DFT results

compound & space group & theory & DOS near E$_{F}$ (about ±0.2 eV) [states/eV per atom] & near-E$_{F}$ spin polarization [%] & highest spin moment of any atom [Bohr magnetons] & experimental value \\
\hline
iron monoboride (FeB) & #62 & LDA (VWN) & 0.816 & -77.47 & 1.132 & ordered moment 1.1 μB (for Fe, 4 K, magnetisation) \\